Simulation summary

HSE06@PBE run on InGaAlN3 (space group Cc), +1.2% biaxial strain in the (100) plane finished: theoretical E_gap = 2.71 eV
DFT-PBE run on O3-NaRhO₂ (space group No. 166), +0.75% (0001) biaxial strain finished: theoretical E_gap = 1.21 eV [expt.: unstrained NaRhO2 (R-3m): band gap = 1.8 eV (298 K, UV-vis diffuse reflectance)]
DFT (LDA) run on Mn3SnC (space group Pm-3m), +2% biaxial strain in the (001) plane finished: theoretical E_gap = 0.00 eV [expt.: unstrained Mn3SnC (Pm-3m): band gap = 0 eV (a metal, no gap)]
HSE06@PBE run on In₃AlP₄ (space group No. 38), uniaxial strain ∥ [010]: +1% finished: theoretical E_gap = 1.58 eV [expt.: In3AlP4 (alloy, P63mc): band gap = 2.05 eV (nanostructure, 300 K, cathodoluminescence)]
rSCAN run on Pb₂HfTiO₆ (space group No. 123), at 10 GPa finished: theoretical E_gap = 1.97 eV
vdW-DF2 run on TiNb₄Ru₅ (space group No. 123) finished: theoretical E_gap = 0.00 eV
HSE06@PBE run on Li₂TaNbO₆ (space group No. 148), at 4 GPa finished: theoretical E_gap = 4.82 eV
GFN1-xTB (tight binding) run on GeSi3 (space group P3m1), +1% biaxial strain in the (10-10) plane finished: theoretical E_gap = 0.30 eV
DFT-PBE run on WMoB₄ (space group No. 164), -1.2% (0001) biaxial strain finished: theoretical E_gap = 0.00 eV
WC run on CrMoO₆ (space group No. 99) (remark: doubtful: it relaxed to a cell whose proportions differ from the given one's by over 8%) finished: theoretical E_gap = 0.00 eV
GW (G0W0 from PBE) run on PbAs₂O₆ (space group No. 162) finished: theoretical E_gap = 4.19 eV
HSEsol run on BaPbFeBiO6 (space group F-43m), spins ferromagnetic finished: theoretical E_gap = 0.00 eV
DFT (r2SCAN) run on Nb6SiC2N3 (space group Amm2), +1.6% uniaxial strain along [001], other dimensions held finished: theoretical E_gap = 0.00 eV
hybrid DFT (HSE06) run on MgSn₅As₄ (space group No. 111) finished: theoretical E_gap = 0.00 eV
r²SCAN+rVV10 run on Ge₂SbInTe₅ (space group No. 156), using the Ge₂SbGaTe₅ cell parameters finished: theoretical E_gap = 0.00 eV
PW91 run on TaNbAsP (space group No. 44), -3.6% (010) biaxial strain, out-of-plane dimension fixed finished: theoretical E_gap = 0.00 eV